Computed values

Task: estimate the HSE12 result for monoclinic IrNiAg3Pt2 in Cm.
Answer: calculated band gap 0.00 eV

Task: estimate the rVV10 result for monoclinic C6H5N3OS in P2_1 (at p = 4 GPa).
Answer: lowest q = 0 optical phonon frequency ν_opt (minus sign if imaginary) 38.10 1/cm

Task: estimate the DFT-r2SCAN result for monoclinic UCd2O5 in C2/c ((001) plane strained biaxially by +1%).
Answer: static dielectric constant ε0 14.3

Q: What does HSE06+D3 give for hexagonal OsN3O3Br in P6_3mc?
A: The mean atomic volume is 19.7 A^3/atom.

Q: What does TM give for Cr2GaC MAX phase?
A: The D(E) averaged from about 0.2 eV below to about 0.2 eV above EF is 0.765 states/eV per atom.

Q: What does DFT-r2SCAN give for orthorhombic CrTiTaC3 in Imm2 (at the lattice parameters of CrZrTaC3)?
A: The net magnetic moment μ is 0.43 Bohr magnetons per atom.

Task: estimate the DFT (LDA) result for W2Ir3Ru3 in P-3m1.
Answer: mean atomic volume 13.9 A^3/atom

Q: What does PET-OMat-S (machine-learned potential) give for Y3Ru2Au in P4/mmm?
A: The modulus of rigidity (Hill average) is 37.06 GPa, the Hill-averaged Young's modulus is 98.74 GPa, the elastic stiffness constant C11 is 175.0 GPa, the elastic stiffness constant C12 is 66.22 GPa, the elastic stiffness constant C13 is 63.59 GPa and the elastic stiffness constant C33 is 149.1 GPa.

Q: What does DFT (LDA) give for triclinic C14H12N2Se4 in P-1 (at p = 2 GPa)?
A: The calculated direct gap Eg,dir is 0.464 eV.

Q: What does AM05 give for hexagonal MnCo3 in P6_3/mmc ((0001) plane strained biaxially by +2%)?
A: The net magnetic moment μ is 0.47 Bohr magnetons per atom.
Experimentally, unstrained Co0.75Mn0.25 (alloy, Fm-3m) has a saturation moment per atom of 0.5 μB (magnetisation).

Q: What does OFR2 give for trigonal MnRe2O8 in P-3m1 (remark: not the ground state)?
A: The calculated band gap is 1.53 eV.

Task: estimate the DFT-PBEsol result for tetragonal Ag3In in I4/mmm (-1.6% strain applied along the [001] axis).
Answer: mean atomic volume 17.7 A^3/atom
As measured, unstrained Ag3In (Pm-3m) has a volume of 17.79 Å³/atom (diffraction).

Q: What does optPBE-vdW give for tetragonal Sn8GePb7 in P-4 ((110) plane strained biaxially by -2.4%)?
A: The calculated band gap is 0.00 eV.

Q: What does DFT-HSE06 give for Al2NP in Pmn21 (remark: doubtful)?
A: The me* is 0.29 m_0.

Task: estimate the DFT-HSE06 result for trigonal ordered ZnS0.625Se0.25Te0.125 in P3m1.
Answer: a 3.949 Å, unit-cell edge length c 25.86 Å, density 4.608 g/cm3 and average nearest-neighbor distance 2.386 Å

Task: estimate the DFT-r2SCAN result for cubic PuAl3 in Pm-3m.
Answer: formation enthalpy -0.40 eV per atom
Experimentally, PuAl3 (9-layer polytype, R-3m) has a formation enthalpy of -180.7 kJ/mol (solution calorimetry).